Simulation summary

tantalum niobium telluride Ta3NbTe8 [No. 166]
functional: LDA
cell volume per atom: 25.6 Å³ per atom

AlMoSiN [No. 186]
functional: MACE-MPA-0 (machine-learned potential)
cell volume per atom: 12.0 Å³ per atom

Si [No. 55]
functional: r2SCAN
cell volume per atom: 20.9 Å³ per atom
lab value: Si (Fd-3m): volume = 20.02 Å³/atom (300 K, diffraction)

platinum palladium silicide Pt3PdSi2 [No. 21]
functional: PBEsol
cell volume per atom: 15.2 Å³ per atom

AgCuAl2Se4 [I-42m]
functional: BEEF-vdW
cell volume per atom: 24.2 Å³ per atom

cesium gold aluminum hydride Cs2AuAlH6 [No. 8]
functional: PET-OMat-S (machine-learned potential)
cell volume per atom: 22.4 Å³ per atom

Sn4Se3S [No. 8]
functional: r2SCAN
cell volume per atom: 33.3 Å³ per atom

GeSb2Te4 [No. 160]
functional: LDA
cell volume per atom: 30.3 Å³ per atom

magnesium mercury zinc selenide Mg2HgZnSe4 [No. 156]
functional: r2SCAN
cell volume per atom: 26.2 Å³ per atom

magnesium lutetium oxide MgLu3O [No. 221]
functional: r2SCAN
cell volume per atom: 20.5 Å³ per atom

AsO [No. 2]
functional: LDA
cell volume per atom: 13.7 Å³ per atom

intermetallic Nb4Ir [No. 87]
functional: vdW-DF-cx
cell volume per atom: 16.9 Å³ per atom

half-Heusler HfPdSn [F-43m], at 1 GPa
functional: PBEsol
cell volume per atom: 20.6 Å³ per atom
lab value: HfPdSn (F-43m) at ambient pressure: volume = 20.83 Å³/atom (diffraction)

La4Se3O4 [No. 38]
functional: r2SCAN
cell volume per atom: 21.2 Å³ per atom
lab value: volume = 21.19 Å³/atom (diffraction)

niobium osmium phosphide NbOsP [No. 216]
functional: PBEsol
cell volume per atom: 16.6 Å³ per atom

Hf4S2Se5Te [No. 156]
functional: rVV10
cell volume per atom: 25.6 Å³ per atom